{"compound": "ScNi4Si", "space_group": "Cccm", "method": "DFT-r2SCAN", "net spin moment [μB/atom]": 0.0}
{"compound": "cubic AgS2", "space_group": "Pa-3", "system": "(100)-oriented surface", "method": "DFT-r2SCAN", "remark": "on (100), next to S, at a higher saddle than the lowest, with the bond at 1.49 Å", "DFT-r2SCAN transition-state energy for bond cleavage in O2 [eV]": 1.17}
{"compound": "monoclinic Os4ZnAl6Si", "space_group": "C2", "method": "DFT-r2SCAN", "optical dielectric constant calculated with r2SCAN": 18.86}
{"compound": "monoclinic LiZn3InS5", "space_group": "C2", "method": "DFT-HSE06", "calculated lowest direct bandgap [eV]": 2.88, "calculated electronic band gap Eg with SOC included [eV]": 2.87}
{"compound": "tetragonal NaB5C", "space_group": "P4mm", "method": "derived from HSE06, and from the study of doping limits (r²SCAN, against HSE06's band edges)", "width of the Fermi-level window between the doping limits [eV]": 2.32}
{"compound": "In23MoSe30S6", "space_group": "Cm", "method": "r²SCAN+rVV10", "bulk modulus K [GPa]": 34}
{"compound": "Ta15CuB16", "space_group": "Pmm2", "system": "no spin", "method": "DFT-r2SCAN", "calculated density [g/cm³]": 13.74, "cohesive energy (E_coh) [eV/atom]": 7.72, "density of states at the Fermi energy [per eV per atom]": 0.273}
{"compound": "tetragonal Li2MgNiAs2", "space_group": "I-42d", "method": "r²SCAN+rVV10", "average volume per atom [Å3/atom]": 17}
{"compound": "monoclinic BaGeSiO5", "space_group": "P21/c", "system": "carriers: electrons", "method": "DFT-HSE06", "smallest HSE06 direct gap between the first and second conduction bands near the band edge (up to 5 eV) [eV]": 0.70}
{"compound": "orthorhombic Fe3Al2", "space_group": "Pmmm", "system": "(150)-oriented surface", "method": "DFT-r2SCAN", "work function Φ [eV]": 4.5}
{"compound": "monoclinic AlTaO4", "space_group": "C2/m", "method": "DFT-HSE06", "calculated energy band gap [eV]": 5.8}
{"compound": "monoclinic Cr22VReO72", "space_group": "Pm", "method": "r²SCAN+rVV10", "net spin moment [μB/atom]": 0.0}
{"compound": "monoclinic RhBiSb", "space_group": "P21/c", "method": "r²SCAN+rVV10", "modulus of rigidity [GPa]": 57, "Young's modulus of elasticity [GPa]": 145}
{"compound": "CsSc4FeOsTe2", "space_group": "Pmm2", "method": "DFT-r2SCAN", "E_surf for the lowest-energy termination of the most easily formed face [J m-2]": 0.27}
{"compound": "BaTm2O4", "space_group": "Pnma", "system": "interstitial H", "method": "r²SCAN, against HSE06's band edges", "remark": "4f levels left out", "donor energy level below the bottom of the conduction band [eV]": 1.07, "deepest defect energy level (above the VBM or below the CBM, whichever is closer) [eV]": 1.07, "EA − EV [eV]": 3.74, "formation energy of H_i⁺ at the VBM relative to H2 gas [eV]": -1.70}
{"compound": "monoclinic Co3Ni2Pd", "space_group": "C2/m", "system": "(001)-oriented surface", "method": "DFT-r2SCAN", "work function Φ [eV]": 4.7}
{"compound": "rhombohedral Mg4PoSe3", "space_group": "R3m", "method": "DFT-HSE06", "calculated lowest direct bandgap [eV]": 1.55}
{"compound": "tetragonal Zn4(O2)(SeO4)3", "space_group": "I-4", "system": "(110)-oriented surface", "method": "DFT-r2SCAN", "γ_surf [J m-2]": 0.3}
{"compound": "Ru2Si", "space_group": "P-62m", "method": "DFT-r2SCAN", "modulus of rigidity [GPa]": 108, "Young's modulus of elasticity [GPa]": 286}
{"compound": "monoclinic PrCuS2", "space_group": "P21/c", "method": "DFT-r2SCAN", "average volume per atom [Å3/atom]": 20, "measured": "volume 20.10 Å³/atom (diffraction)"}
{"compound": "Cu2ZnSiS4", "space_group": "Pmn21", "system": "neutral Cu vacancy", "method": "DFT-r2SCAN", "ΔM_tot per vacancy [μB]": 0.00}
{"compound": "hexagonal Ti3WC4", "space_group": "P63/mmc", "method": "DFT-PBEsol", "net spin moment [μB/atom]": 0.0}
{"compound": "orthorhombic TiSi2", "space_group": "Immm", "method": "DFT-r2SCAN", "E_f [eV/atom]": -0.3, "measured": "TiSi2 (Fddd): formation enthalpy -160 kJ/mol (mass spectrometry)"}
{"compound": "monoclinic Cs10AgBiCu4Nb4Te20", "space_group": "C2", "method": "DFT-r2SCAN", "average volume per atom [Å3/atom]": 41}
{"compound": "ZnAl2Te4", "space_group": "P-421m", "method": "DFT-HSE06", "calculated lowest direct bandgap [eV]": 2.34, "calculated electronic band gap Eg with SOC included [eV]": 2.10, "calculated density [g/cm³]": 4.80, "energy relative to competing phases [meV atom⁻¹]": 12, "measured": "ZnAl2Te4 (phase not stated): density 4.95 g/cm³ (structure assignment uncertain)"}
{"compound": "L12 CrPt3", "method": "DFT-r2SCAN", "mean surface energy of the equilibrium morphology [J m-2]": 1.96, "particle flatness (Wulff model)": 1, "elongation of the Wulff polyhedron": 1, "Wulff shape sphericity Ψ": 0.93, "formation energy E_f of 5 nm NPs [eV/atom]": -0.100}
{"compound": "trigonal ScAlTe3Cl", "space_group": "P-3m1", "method": "r²SCAN+D4", "net spin moment [μB/atom]": 0.0}
{"compound": "rhombohedral Ti5Mo2Zn2C6", "space_group": "R-3m", "method": "DFT-r2SCAN", "E_f [eV/atom]": -0.7}
{"compound": "trigonal ScGa2As2Te2", "space_group": "P-3m1", "method": "r²SCAN+rVV10", "calculated density [g/cm³]": 5.11, "energy relative to competing phases [meV atom⁻¹]": 213, "cohesive energy (E_coh) [eV/atom]": 3.62, "density of states at the Fermi energy [per eV per atom]": 0.26}
{"compound": "triclinic K2NaSrCaY3Mn4O16", "space_group": "P-1", "method": "DFT-r2SCAN", "energy relative to competing phases [meV atom⁻¹]": 35}
{"compound": "tetragonal Mo3Sb5Te2", "space_group": "I4/mmm", "method": "DFT-HSE06", "calculated energy band gap [eV]": 1.1}
{"compound": "Ca6IrCu5As6", "space_group": "P-62m", "system": "(11-22) surface", "method": "DFT-r2SCAN", "remark": "on the IrCu2As3 side of (11−22), next to Ir", "kinetic barrier to dissociative adsorption of CH4 gas with the r2SCAN meta-GGA [eV]": 0.18, "dissociation barrier of adsorbed CH4 (r2SCAN) [eV]": 0.35, "DFT-r2SCAN transition-state energy for bond cleavage in CH4 [eV]": 0.18}